Simulation summary

frohbergite (FeTe$_2$); revTPSS; lattice constant a 5.192 Å; unit-cell edge length b 6.174 Å; lattice parameter c 3.834 Å [observed: a = 5.29, b = 6.27, c = 3.86 Å (on the paper's own axes)]
rhombohedral Bi$_2$Te$_3$; HSE; lattice constant a 4.387 Å; lattice parameter c 32.724 Å [observed: a = 4.384, c = 30.487 Å (rhombohedral tetradymite)]